DFT results

Crystal	Space group	System	Functional	Remark	Result	lab value
orthorhombic strontium hafnium oxide	Pnma, orthorhombic	Zr_Hf defect, sublattice concentration 1/8	PET-OMat-S (machine-learned potential)	-	substitution energy 0.4 eV	-
Nowotny–Juza LiMgAs	-	Mg_Li^{0} defect, 48-atom simulation cell, with respect to the elemental phases	DFT (r2SCAN)	-	formation energy 1.7 eV	-
Ga4TeSe3	P2/m	-	GLLB-SC	doubtful	average electron effective mass 0.19 mₑ	-
W2S3Se	Pm, monoclinic	ultrathin sheet, thickness of 3 layers	PET-MAD-S 1.6+D3(BJ) (machine-learned potential)	-	cleavage energy Ecl 0.5 J m⁻²	-
Li2TaNbO6	R3	-	DFT (PBE)	-	static εr 41	-
ScZrCu2 intermetallic	P4/mmm, tetragonal	(110) surface, 6.8 Å slab	MACE-MPA-0 (machine-learned potential)	-	surface energy σ 1.3 J m⁻²	-
AlIn5Ga2Te3Se5	Pm	-	PBE+D3(BJ)	-	hole effective mass (harmonic mean over directions) 0.128 mₑ; formation energy referenced to the Pm phases of In6Ga2Te3Se5 and Al6Ga2Te3Se5 4.166 meV per atom	-
(100)-oriented eta2-AlCu surface	-	18.9 Å slab	DFT (PBE)	-	surface energy σ 1.3 J m⁻²	-
(001)-oriented rock-salt yttrium(III) nitride surface	-	12.3 Å slab	DFT (PBEsol)	-	electron affinity χ 3.1 eV	-
2H-gallium monoarsenide	-	Ga_As^{0} defect, 36-atom supercell, As-rich conditions	rSCAN	doubtful: it includes the strain energy of another functional's geometry	formation energy 3.2 eV	-
C15 ZrV2	Fd-3m, cubic	-	DFT (PBE)	-	volume 17 Å^3/atom	volume 17.01 Å³/atom (diffraction)
CoNi3Si8	Pmmm	-	DFT (PBEsol)	-	DOS near EF (about ±0.4 eV) 0.195 states/eV per atom	-